Computed values

crystal; symmetry; method; bulk elastic modulus [GPa]; experiment
Ni4LaP3; P4/mmm; PBEsol; 120; -
ZnGa2SiAs4; I-4; r2SCAN; 75; -
Cs2Cr3Te6; C2/m; r2SCAN; 29; -
PtLuSi; Pnma; r2SCAN; 152; -
Y2La2O; P4/mmm; r2SCAN; 54; -
Ba3Ag3Au2; P-62m; r2SCAN; 30; -
Rb2SiAs2; Ibam; r²SCAN+rVV10; 24; -
kesterite copper zinc germanium sulfide; I-4; r2SCAN; 83; -
Cu2Ba3Li5; P4/mbm; r2SCAN; 14; -
SnCoY; Pnma; r2SCAN; 78; -
Hf3Co4Zn; R-3m; r2SCAN; 159; -
Sb3Te2; R-3m; r²SCAN+rVV10; 44; -
ilmenite-type SnTiO3; -; r²SCAN+U+rVV10; 44; bulk modulus 23 GPa (synchrotron powder diffraction in a diamond anvil cell to 19 GPa)
CdAsP; Pna21; r2SCAN; 56; -
Lu3SbO7; Cmcm; r2SCAN; 175; -
Cs2GeF6; Fm-3m; r2SCAN; 19; -